K3Ba (space group Fm-3m)
functional: r2SCAN+D4
density of states within about 0.4 eV of the Fermi energy: 1.123 states/eV per atom

TiCuAl (space group #107)
functional: EAM (force field)
remark: doubtful: it relaxed to a cell whose proportions differ from the given one's by over 8%; without LO-TO splitting
ω_max(Γ): 261 cm^-1

RuNbN2 (space group P-3m1)
functional: PET-MAD-S 1.6 (machine-learned potential)
formation energy per atom: -0.2 eV per atom

ordered Sc0.5Al0.5N (space group #166), (0001)-plane biaxial strain: -1.6%
functional: GLLB-SC
conduction-band effective mass: 0.41 m_0

ZnTe (space group R3m)
functional: LDA
energy difference ΔE with respect to the wurtzite phase: -5.28 meV atom⁻¹

La2O2Te (space group #139)
functional: HSE06@PBE
theoretical band gap Eg: 3.0 eV

beta-cristobalite-type GeO2 (space group I-42d)
functional: PBE
conduction-band effective mass: 0.52 m_0

RhCuAl2 (space group #123)
functional: PBEsol
c13: 143.5 GPa
c33: 205.3 GPa
c44: 111.1 GPa
Drude plasma energy ħω_p averaged over directions: 6.044 eV
basal-plane Drude plasma energy ħω_p: 5.479 eV
c-axis Drude plasma frequency: 7.039 eV

C15 ZrZn2 (space group #227), under uniaxial strain of -3% in the [001] direction, other dimensions fixed
functional: r2SCAN
theoretical band gap Eg: 0.0 eV
measured: unstrained ZrZn2 (Fd-3m): band gap = 0 eV (a metal, no gap)

InTe (space group #225), (111)-plane biaxial strain: -1%
functional: r2SCAN
mean atomic volume: 30 Å³ per atom
measured: unstrained InTe (Fm-3m): volume = 29.22 Å³/atom (diffraction)

LiAg (space group #123)
functional: PBE
density of states within about 0.4 eV of the Fermi energy: 0.275 states/eV per atom

tetragonal perovskite PbTiO3
functional: GLLB-SC
remark: doubtful
conduction-band effective mass: 1.06 m_0

fcc Au, (001)-plane biaxial strain: -1%
functional: PBE
density of states within about 0.2 eV of the Fermi energy: 0.284 states/eV per atom
Fermi velocity averaged over the Fermi surface: 13.68 10⁵ m/s
Drude plasma energy ħω_p averaged over directions: 8.852 eV
basal-plane Drude plasma energy ħω_p: 8.851 eV
c-axis Drude plasma frequency: 8.853 eV
product of resistivity and electron mean free path, averaged over directions: 8.703 10⁻¹⁶ Ω m²
measured: unstrained Au (Fm-3m): plasma energy = 9.02 eV (Drude fit to measurements, epsilon infinity taken as 1), plasma energy = 8.83 eV (optical constants), plasma energy = 9.06 eV (Drude fit to measured dielectric function)

rhombohedral Al4C3 (space group R-3m), at 20 GPa
functional: PET-OMAD-S (machine-learned potential)
remark: without LO-TO splitting
ω_max(Γ): 950 cm^-1
measured: Al4C3 (R-3m) at ambient pressure: highest zone-centre phonon = 864.4 cm⁻¹ (powder, Raman)

AlBN2 (space group #156), uniaxial strain ε = -1.5% along [1-100]
functional: PBEsol
Poisson's ratio from the Hill-averaged bulk and shear moduli: 0.263
polycrystalline longitudinal sound velocity: 11.63 km s⁻¹
transverse sound velocity vt of the polycrystalline aggregate: 6.600 km s⁻¹
elastic Debye temperature θD: 1086 K

Heusler TiCu2In
functional: PBEsol
lattice parameter a: 6.165 angstrom
D_calc: 8.213 g/cm³
mean nearest-neighbor separation: 2.670 angstrom
measured: a = 6.228 Å (X-ray diffraction)